{"compound": "ScPt2In2", "space_group": "No. 59", "method": "r2SCAN+rVV10", "volume [Å³/atom]": 19.9}
{"compound": "Sc3Ga3Al", "space_group": "C2/m", "method": "r²SCAN", "volume [Å³/atom]": 19.1}
{"compound": "MnCo5Ga2", "space_group": "I4/mmm", "method": "r2SCAN+rVV10", "volume [Å³/atom]": 11.5}
{"compound": "KCoO2", "space_group": "P4/nmm", "method": "r²SCAN", "volume [Å³/atom]": 14.2, "experimental value": "volume = 14.36 Å³/atom (diffraction)"}
{"compound": "Tc2Si", "space_group": "No. 62", "method": "r²SCAN", "volume [Å³/atom]": 13.8}
{"compound": "SrCaPt", "space_group": "No. 14", "method": "r²SCAN", "volume [Å³/atom]": 30.3}
{"compound": "MnMoN2", "space_group": "No. 57", "method": "r²SCAN", "volume [Å³/atom]": 10.0}
{"compound": "ErAl3Ge3", "space_group": "No. 148", "method": "HSE06", "volume [Å³/atom]": 21.6}
{"compound": "Na2HfWO6", "space_group": "No. 148", "method": "r²SCAN", "volume [Å³/atom]": 12.0}
{"compound": "NaInTe2", "space_group": "I4/mcm", "method": "r²SCAN", "volume [Å³/atom]": 31.8, "experimental value": "volume = 31.53 Å³/atom (diffraction)"}
{"compound": "Ga5As3Te3", "space_group": "Pmm2", "method": "r2SCAN+rVV10", "volume [Å³/atom]": 26.1}
{"compound": "Zn4BeS5", "space_group": "I-4m2", "method": "r²SCAN", "volume [Å³/atom]": 18.5}